Calculated properties

Al1 P2 Sc1 in No. 156 by r²SCAN (remark: doubtful: it includes the strain energy of another functional's geometry) -> formation energy -0.9 eV atom⁻¹
NaLiMg2F6 in Amm2, +2% biaxial strain in the (100) plane, other dimensions held by PBEsol+D3 -> computed bandgap 6.6 eV
cubic aluminum monophosphide, -1% biaxial strain in the (001) plane by r²SCAN -> V/N 20 A^3/atom
2H beta-gallium monoselenide by HSE06@PBE -> computed Eg^dir 1.561 eV; vs experiment: smallest direct gap = 1.97 eV (powder, diffuse reflectance)
La2 Mn1 O6 Ti1 in No. 225 by GGA-PBEsol (remark: doubtful: it includes the strain energy of another functional's geometry) -> formation energy -3.0 eV atom⁻¹
silicon(IV) iodide (SiI₄) in No. 215 by DFT-LDA -> V/N 41 A^3/atom; vs experiment: SiI4 (Pa-3): volume = 42.98 Å³/atom (diffraction)
B4 Hf1 Ti1 in No. 191, +3.6% uniaxial strain along [0001] by WC -> frequency of the lowest Γ-point optical mode (negative values denote imaginary frequencies) 211.3 cm^-1
Al2 Ga1 N3 in No. 156, P3m1 order with 17% unlike pairs by GGA-PBEsol -> crystallographic density Dx 4.261 g/cm^3, average nearest-neighbor distance ⟨dNN⟩ 1.906 Å, unit-cell edge length a 3.136 Å, cell length c 15.17 Å
B20 manganese silicide, +2.4% uniaxial strain along [110] by MACE-MPA-0 (machine-learned potential) -> V/N 12 A^3/atom; vs experiment: unstrained MnSi (P213): volume = 11.82 Å³/atom (diffraction)
Ge1 Si1 in No. 156, +1.6% biaxial strain in the (0001) plane by optB88-vdW -> frequency of the lowest Γ-point optical mode (negative values denote imaginary frequencies) 55.72 cm^-1
Al2 Ti1 in No. 65, -2.4% uniaxial strain along [100] by GGA-PBE -> first-shell Ti bond distance (max.) 2.983 Å, ⟨ε⊥⟩ 0.643 %
C3 Ge1 Si3 Sn1 in No. 156 by GFN1-xTB (tight binding) (remark: without LO-TO splitting) -> highest Γ-point phonon frequency 792 cm^-1
C7 Ta5 W2 in No. 166, at 10 GPa by r²SCAN -> (V − V0)/V0 -2.673 %
Ag2 Co7 Sn3 in No. 156 by PET-OMat-S (machine-learned potential) -> V/N 15 A^3/atom
Cd1 Cl6 Ge2 in No. 164 by DFT-LDA -> frequency of the lowest Γ-point optical mode (negative values denote imaginary frequencies) 23.90 cm^-1
zinc telluride (ZnTe) in No. 186, +1% biaxial strain in the (0001) plane by GGA-PBEsol -> strain-induced change in total energy 1.862 meV per atom, mean biaxial stress (tension positive) 1.005 GPa
TiRuNi2Si8 in P2/m, at 4 GPa by r²SCAN -> unit-cell edge length a 6.198 Å, length of lattice vector b 3.739 Å, cell length c 7.447 Å, crystallographic density Dx 4.894 g/cm^3, average nearest-neighbor distance ⟨dNN⟩ 2.322 Å, shortest center-to-vertex distance in the Ru coordination polyhedron 2.461 Å
As1 In3 P2 in No. 186 by GFN1-xTB (tight binding) -> arithmetic mean of the Voigt and Reuss shear moduli 21.38 GPa, VRH-averaged elastic modulus E 57.59 GPa, energy relative to the P3m1 ordering with 33% unlike pairs 0.710 meV per atom, Poisson's ratio (Voigt–Reuss–Hill average) 0.347, empirical-model Hv 3.229 GPa, polycrystalline longitudinal elastic wave velocity vl 4.304 km s⁻¹
dimercury oxide (Hg₂O) in No. 224, at 1.5 GPa by DFT-LDA (remark: doubtful) -> DOS within ~0.2 eV of EF 0.239 states/eV per atom
Cl1 H1 Li2 O1 in No. 62 by PBE+D3(BJ) -> V/N 15 A^3/atom
TiV2 in Fd-3m, -0.75% uniaxial strain along [111] by PET-OMat-S (machine-learned potential) -> strain-induced change in total energy -0.054 meV per atom, uniaxial normal stress (compression negative) 0.071 GPa
Co1 La2 O6 Zr1 in No. 123 by GGA-PBEsol -> V/N 13 A^3/atom
As1 In2 P1 in No. 115, +1% biaxial strain in the (001) plane, other dimensions held by GGA-PBEsol -> computed bandgap 0.0 eV
K2Mg3Ga3 in R3m, +2.25% shear strain between [11-20] and [1-100] by PET-OMat-S (machine-learned potential) -> strain-induced change in total energy 0.211 meV per atom, tangential stress 0.121 GPa
Ca3CSe in Pm-3m by GGA-PBEsol (remark: without LO-TO splitting) -> highest Γ-point phonon frequency 386 cm^-1
laurite (ruthenium(IV) sulfide) by GGA-PBEsol -> computed Eg^dir 0.749 eV; vs experiment: smallest direct gap = 1.85 eV
Ag2 Al1 Ga1 S4 in No. 82 by PET-OMAD-S+D3(BJ) (machine-learned potential) -> formation energy -0.7 eV atom⁻¹
Ge3 N8 Si3 in No. 6, -0.5% uniaxial strain along [100] by GGA-PBE -> V/N 12 A^3/atom
Al1 C1 Hf1 Ta1 in No. 164, +1.2% uniaxial strain along [0001] by GGA-PBE -> unit-cell edge length a 3.177 Å, cell length c 14.32 Å, crystallographic density Dx 10.57 g/cm^3, average nearest-neighbor distance ⟨dNN⟩ 2.392 Å, shortest center-to-vertex distance in the Al coordination polyhedron 2.905 Å, first-shell Al bond distance (max.) 3.177 Å
nickelous bromide (NiBr₂) in No. 166, +2.4% biaxial strain in the (0001) plane by PBE+D3(BJ) -> frequency of the lowest Γ-point optical mode (negative values denote imaginary frequencies) 101.5 cm^-1
Cd2 Hg1 S1 Te2 in No. 44, +0.8% uniaxial strain along [001] by r²SCAN -> unit-cell edge length a 4.497 Å, length of lattice vector b 4.497 Å, cell length c 18.98 Å, crystallographic density Dx 6.166 g/cm^3, average nearest-neighbor distance ⟨dNN⟩ 2.714 Å, shortest center-to-vertex distance in the Te coordination polyhedron 2.816 Å
wurtzite ZnO in P63mc by SevenNet-0+D3(BJ) (machine-learned potential) -> energy relative to the P42/mnm phase -37.25 meV per atom